Computed values

Calculations on tantalum boride (TaB₁₂) (space group Fm-3m) with PET-OMat-S (machine-learned potential) (remark: without LO-TO splitting) yield a highest optical phonon frequency at Γ of 1156 cm⁻¹. Calculations on the Co-Fe-Pd-Ni compound CoFe₃PdNi₃ (space group Imm2) with SevenNet-l3i5 (machine-learned potential) (remark: without LO-TO splitting) yield a highest optical phonon frequency at Γ of 267 cm⁻¹. With vdW-DF2, we obtain for Hg₂S₄Si (space group I-42m) (remark: without LO-TO splitting) a highest optical phonon frequency at Γ of 461 cm⁻¹. With DFT (PBEsol), we obtain for B3P2As (space group Pmm2) (remark: without LO-TO splitting) a highest optical phonon frequency at Γ of 793 cm⁻¹. Calculations on the Ca-Au-Bi compound CaAu₄Bi₄ (space group I4/m) with DFT (r2SCAN) (remark: without LO-TO splitting) yield a highest optical phonon frequency at Γ of 181 cm⁻¹. With MACE-MPA-0 (machine-learned potential), we obtain for KBiHf2O6 (space group R3) (remark: without LO-TO splitting) a highest optical phonon frequency at Γ of 751 cm⁻¹. With DFT (PBEsol), we obtain for hexagonal close-packed lutecium (remark: without LO-TO splitting) a highest optical phonon frequency at Γ of 127 cm⁻¹. With PET-MAD-S 1.6 (machine-learned potential), we obtain for the Ca-Mg-Ag-Cd compound Ca₂MgAg₄Cd₃ (space group P-4m2) (remark: without LO-TO splitting) a highest optical phonon frequency at Γ of 218 cm⁻¹. With DFT (PBEsol), we obtain for AlB₂LuO₆ (space group R-3) (remark: without LO-TO splitting) a highest optical phonon frequency at Γ of 1242 cm⁻¹. Calculations on sodium rhodium oxide (Na₃RhO₄) (space group I4/mmm) with MACE-MPA-0 (machine-learned potential) (remark: without LO-TO splitting) yield a highest optical phonon frequency at Γ of 721 cm⁻¹. With MACE-MPA-0 (machine-learned potential), we obtain for TiNiAl4 (space group F222) (remark: without LO-TO splitting) a highest optical phonon frequency at Γ of 352 cm⁻¹. Calculations on NO₂ScSi (space group Imma) with SevenNet-l3i5 (machine-learned potential) (remark: without LO-TO splitting) yield a highest optical phonon frequency at Γ of 895 cm⁻¹. With r2SCAN+D3(BJ), we obtain for CH₆BF₄N₃ (space group R3m) (P = 1 GPa) (remark: without LO-TO splitting) a highest optical phonon frequency at Γ of 3640 cm⁻¹. Calculations on Ta2Pt9Ni (space group P4/mmm) with SevenNet-0 (machine-learned potential) (remark: without LO-TO splitting) yield a highest optical phonon frequency at Γ of 131 cm⁻¹. Calculations on the Pt-Cu-Al compound Pt₂Cu₄Al (space group R3m) with PET-OMat-S (machine-learned potential) (remark: without LO-TO splitting) yield a highest optical phonon frequency at Γ of 356 cm⁻¹. With PET-OMat-S (machine-learned potential), we obtain for NbMo3 (space group P21/m) (remark: without LO-TO splitting) a highest optical phonon frequency at Γ of 273 cm⁻¹. With HSE06+D3(BJ), we obtain for C9H5F3MoO3 (space group P1) (remark: without LO-TO splitting) a highest optical phonon frequency at Γ of 3296 cm⁻¹. Experimentally, it has a highest zone-centre phonon of 3126 cm⁻¹ (ATR infrared spectroscopy). Calculations on C₆H₈N₂O₂ (space group P2₁/c) (P = 8 GPa) with rVV10 (remark: without LO-TO splitting) yield a highest optical phonon frequency at Γ of 3155 cm⁻¹. Calculations on the Pt-In-Al compound Pt₅InAl₄ (space group P4/mmm) with PET-OMAD-S (machine-learned potential) (remark: without LO-TO splitting) yield a highest optical phonon frequency at Γ of 364 cm⁻¹. With hybrid DFT (HSE06), we obtain for Fe3N2 (space group R-3c) (remark: without LO-TO splitting) a highest optical phonon frequency at Γ of 630 cm⁻¹. With PET-OMat-S (machine-learned potential), we obtain for Na2CuSnCl6 (space group R3) (remark: without LO-TO splitting) a highest optical phonon frequency at Γ of 211 cm⁻¹. With SevenNet-0 (machine-learned potential), we obtain for cesium sodium ytterbium iodide (Cs₂NaYbI₆) (space group Fm-3m) (remark: without LO-TO splitting) a highest optical phonon frequency at Γ of 114 cm⁻¹. Calculations on the U-Ga compound UGa₂ (space group P6/mmm) with DFT (PBEsol) (remark: doubtful: the cell's symmetry or starting geometry may have kept it from a lower structure; without LO-TO splitting) yield a highest optical phonon frequency at Γ of 179 cm⁻¹. With SevenNet-l3i5 (machine-learned potential), we obtain for Al₂Co₂FeIrTi₂ (space group P-4m2) (remark: without LO-TO splitting) a highest optical phonon frequency at Γ of 389 cm⁻¹.